With r²SCAN+rVV10, we obtain for the (210) face of SrMgIn2 [Pnma, orthorhombic] a surface energy γ of 0.77 J/m².
With r2SCAN, we obtain for Li3NbS4 [P-43m] a lattice thermal conductivity along the a axis at 300 K from the Boltzmann transport equation with r2SCAN of 2.34 W/mK, a lattice contribution to the thermal conductivity along b at 300 K (Boltzmann transport, r2SCAN meta-GGA) of 2.34 W/mK, a c-axis lattice thermal conductivity at 300 K from the Boltzmann transport equation with r2SCAN of 2.34 W/mK, a phonon MFP at 50% of cumulative κ_L at 300 K from the Boltzmann transport equation with r2SCAN of 30.4 nm, an average lattice thermal conductivity κ_L at 300 K without isotope scattering (Boltzmann transport equation, r2SCAN) of 2.35 W/mK and a proportion of heat-carrying phonon scattering due to four-phonon interactions in an r2SCAN BTE calculation at 300 K of 34.1 %.
Calculations on MgAl2GeN4 [I-42m, tetragonal] (element: Mg) with an NMR calculation (GIPAW in PBEsol, calibrated on measured shifts) yield a mean shift of ²⁵Mg of 87.1 ppm.
Calculations on Ba3BiBO3 [P63/mmc, hexagonal] with r²SCAN+rVV10 yield a lattice thermal conductivity along the a axis at 300 K from the Boltzmann transport equation with r2SCAN of 1.89 W/mK, a lattice contribution to the thermal conductivity along b at 300 K (Boltzmann transport, r2SCAN meta-GGA) of 1.89 W/mK, a c-axis lattice thermal conductivity at 300 K from the Boltzmann transport equation with r2SCAN of 1.71 W/mK, a phonon MFP at 50% of cumulative κ_L at 300 K from the Boltzmann transport equation with r2SCAN of 28.2 nm, an average lattice thermal conductivity κ_L at 300 K without isotope scattering (Boltzmann transport equation, r2SCAN) of 1.88 W/mK and a proportion of heat-carrying phonon scattering due to four-phonon interactions in an r2SCAN BTE calculation at 300 K of 9.5 %.
With PBEsol, with HSE06's band energies, we obtain for chalcopyrite ZnGeP2 an acoustic-phonon contribution to the hole resistivity, to the nearest 5% of 15 %, a τ_m (holes) of 120 fs, a hole mobility parallel to the c axis of a uniaxial crystal of 580 cm² V⁻¹ s⁻¹, a full-matrix-element hole mobility along the axis where it is largest of 580 cm² V⁻¹ s⁻¹, an absolute value of the Seebeck coefficient S at p = 10¹⁸ cm⁻³ (p-type, same model) of 360 μV K⁻¹ and a valence-band DOS mass m*_DOS based on HSE06 band energies of 0.46 m0.
Calculations on Ti4Rh3 [I4/mmm] with r2SCAN yield a G-modulus of 37 GPa and a Young's modulus E of 105 GPa.
With r²SCAN+rVV10, we obtain for YInO3 [P63cm] a maximum acousto-optical figure of merit n⁶p²/(ρv³) for longitudinal sound waves of 0.62 10⁻¹⁵ s³/kg, a maximum n⁷p²/(ρv) for Brillouin scattering of 8.8 10⁻⁹ m² s/kg, a pressure dependence of the mean index of refraction d⟨n⟩/dP of -1.22 10⁻³ per GPa and a max. stress optical coefficient (SOC) of 3.58 per TPa.
With phonons at Γ and the response to a field (r²SCAN+U), we obtain for 2H-BaNiO3 [P63/mmc, hexagonal] an effective POP energy of 30 meV.
Calculations on sulvanite Cu3NbSe4 [P-43m, cubic] with HSE06 yield a calculated bandgap energy of 2.20 eV. Measurements on it find an optical gap of 2.17 eV (from a Tauc plot for direct transitions, at an unstated temperature, by diffuse reflectance, on a powder).
Calculations on the (100) face of InAsTe3 [P21/m, monoclinic] with r2SCAN yield a surface energy γ of 0.03 J/m².
Calculations on LaTa2SbO9 [Cmcm, orthorhombic] with the Bethe-Salpeter equation for an X-ray absorption spectrum (on r²SCAN's bands) (remark: at one of O's 4 sites) yield a BSE absorption cross-section at the first O K-edge peak of 1.61 Mb.
Calculations on double perovskite NaLa2TaO6 with r2SCAN yield a formation energy per atom of -3.35 eV atom⁻¹.
Calculations on Hf [Im-3m] with r2SCAN yield a calculated bandgap energy of 0.00 eV. When Hf (hcp, P63/mmc) is measured, the band gap is 0 eV (a metal, no gap).
Calculations on Cu2Sn [P4/nmm] with vdW-DF3-opt2 yield a cell volume per atom of 15.9 Å3/atom.
With r²SCAN+rVV10, we obtain for the (211) face of CdGa2GeAs4 [I-42m, tetragonal] a surface energy γ of 0.83 J/m².
With r²SCAN+rVV10, we obtain for the (201) face of MgIn2Ge2 [P4/mbm, tetragonal] a work function of 4.03 eV.